Task: estimate the revPBE+D3 result for SrNa$_{2}$GeS$_{4}$ [R3c, No. 161].
Answer: V/N 22 Å3/atom
When it is measured, the volume is 23.15 Å³/atom (296 K, diffraction).

Q: What does rVV10 give for Ba$_{4}$Ge$_{3}$S$_{9}$Cl$_{2}$ [P6$_{3}$, No. 173]?
A: The lattice parameter a is 9.865 angstrom and the length of lattice vector c is 12.107 angstrom.
Experimentally, Ba4Ge3S9Cl2 (P63) has a = 9.82, c = 12.054 Å (hexagonal).

Task: estimate the revPBE+D3 result for ZrSeS [P3m1].
Answer: computed electronic band gap 0.3 eV
In the lab, ZrSeS (P-3m1) shows a band gap of 1.46 eV (single crystal, n-type, approximate).

Q: What does HSE06+D3 give for CuLa$_{3}$O$_{2}$S$_{3}$ [Pnma, No. 62]?
A: The E$_{form}$ is -2.7 eV per atom.